Computed values

Crystal, Symmetry, System, Functional, Remark, Result, experiment
Hf2TiCN2, P3m1, -, SevenNet-0 (machine-learned potential), -, elastic constant C44 138.5 GPa; Poisson's ratio (Hill average) 0.296; longitudinal speed of sound in a polycrystal 6.084 km/s; transverse speed of sound in a polycrystal 3.275 km/s; elastic Debye temperature 485.7 K, -
boron nitride, -, "Ge on the B site in a sheet, substituted fraction x = 1/16", HSE06@PBE, -, calculated widest gap near the Fermi level 2.966 eV; calculated gap between filled and empty levels 1.940 eV; net spin moment of the cell 1 μB; largest spin moment on one atom 0.179 μB, -
GaAl₃O₆, "Cm, monoclinic", "neutral Al monovacancy (site 3 of 3), cell size N_atoms = 30", PBE, -, net spin moment of the cell 2.998 μB; largest spin moment on one atom 0.488 μB, -
(110)-oriented cubic aluminium arsenide surface, -, 12.2-Å-thick slab, HSE06+D3(BJ), -, calculated band gap 1.72 eV, bulk AlAs (F-43m): band gap = 2.16 eV (298 K)
(010)-oriented Y₂Sc₂AlPN₄ surface, "Imm2, orthorhombic", 6.8-Å-thick slab, PBE, doubtful: it includes the strain energy of another functional's geometry, surface energy 1.02 J/m², -
CSi7, Cm, "(010) surface, 9.1 Å film", Tersoff (force field), -, surface energy 1.14 J/m², -
(101̄0)-oriented Pb₃SeTe₂ surface, "P3̄m1, trigonal", 11.8-Å-thick slab, PBE, -, calculated smallest direct gap 0.577 eV, -
beta-Si3N4, P63/m, -, SCAN, -, calculated smallest direct gap 5.165 eV, "Si3N4 (cubic spinel, Fd-3m): band gap = 4.8 eV (powder, soft X-ray absorption and emission spectroscopy)"